Simulation summary

Crystal & Symmetry & Case & Method & Remark & Atomic volume [Å³/atom] & experiment \\
\hline
matlockite-type SrFBr & - & - & revM06 & - & 22.1 & - \\
HgCdSSe & R3m & - & LDA & - & 25.8 & - \\
trigonal Hf₂ZrCN₂ & No. 156 & -1.5% uniaxial strain parallel to [112̄0] & HSE12s & - & 11.9 & - \\
orthorhombic Ca₂Y₂AgAuTe₆ & No. 38 & -2% equibiaxial strain in (001) & PET-OMat-S+D3(BJ) (machine-learned potential) & - & 27.3 & - \\
trigonal Zr₅TiN₆ & No. 164 & - & rMS-RPBEl & - & 11.7 & - \\
tetragonal yttrium oxytelluride & No. 139 & - & r²SCAN & - & 19.2 & - \\
MgZn2WP4 & I-42m & - & r²SCAN & - & 21.4 & - \\
monoclinic Mg₃La₃AlGa₂Si₃ & No. 5 & - & PET-OMat-S (machine-learned potential) & - & 23.9 & - \\
monoclinic In₂BiSbSe₄ & No. 10 & +0.8% equibiaxial strain in (001) & GGA-PBEsol & - & 26.8 & - \\
Pb2InNbO6 & Fm-3m & - & r²SCAN & - & 13.8 & - \\
cubic dicalcium germanide & - & +0.75% equibiaxial strain in (001) & PET-OMat-S (machine-learned potential) & - & 31.6 & unstrained Ca2Ge (P63mc): volume 31.39 Å³/atom (diffraction) \\
trigonal LaZrPd₂Sb₂ & No. 164 & - & AM05 & - & 21.8 & - \\
tetragonal CaTiPt₂Sn & No. 119 & - & HSE06 & - & 20.6 & - \\
Zn5SSe2Te2 & I4mm & - & vdW-DF-C09 & - & 21.2 & - \\
orthorhombic CaAg₄P₂ & No. 65 & 2.5 GPa & MACE-MPA-0 (machine-learned potential) & - & 18.2 & - \\
PdCu2 & I4/mmm & - & EAM (force field) & doubtful: it relaxed to a cell whose proportions differ from the given one's by over 8% & 13.3 & - \\
tetragonal Li₂CdSiSe₄ & No. 82 & -0.8% uniaxial strain parallel to [100] & PET-OMat-S (machine-learned potential) & - & 24.9 & - \\
Ti2TaNbCu8 & C2/m & -1% biaxial strain in the (010) plane & PET-OMAD-S (machine-learned potential) & - & 12.9 & - \\
BeCu2Br3Cl & Cm & - & GGA-PBEsol & - & 22.0 & - \\
trigonal Sr₃SSe₂ & No. 164 & +0.5% uniaxial strain parallel to [11̄00] & GGA-PBEsol & - & 28.7 & - \\
cubic BAs & F-43m & +1% uniaxial strain along [001] & GFN1-xTB (tight binding) & - & 13.1 & unstrained BAs (F-43m): volume 13.63 Å³/atom (diffraction) \\
BaSrZnAs2 & Cmc21 & - & HSE06 & - & 29.0 & - \\
B11 TiAg & P4/nmm & +0.8% uniaxial strain along [110] & EAM (force field) & - & 17.7 & unstrained TiAg (P4/mmm): volume 17.17 Å³/atom (diffraction) \\
hexagonal scandium monosulfide & No. 187 & - & HSE12+SOC & - & 17.9 & ScS (Fm-3m): volume 17.23 Å³/atom (diffraction) \\
trigonal GeAlSbSe & No. 156 & - & HSE06+D3(BJ) & - & 25.9 & - \\
rhombohedral CdAlBiSe & No. 160 & - & LDA & - & 28.9 & - \\
cubic ErCu₄Zn & No. 216 & - & OFR2 & - & 14.2 & - \\
tetragonal Ga₂GeSe & No. 122 & 4 GPa & PBEsol+D3(BJ) & - & 21.7 & - \\
orthorhombic Mg₂Ge₃ & No. 58 & - & rMS-RPBEl & - & 21.1 & - \\
orthorhombic Ti₂Nb₂CN₃ & No. 38 & - & GGA-PBEsol & - & 10.3 & - \\
orthorhombic WSnO₄ & No. 65 & - & GGA-PBEsol & - & 11.9 & WSnO4 (Pnna): volume 13.65 Å³/atom (diffraction) \\
orthorhombic AgInSb & No. 46 & - & PET-OMAD-S (machine-learned potential) & - & 22.5 & - \\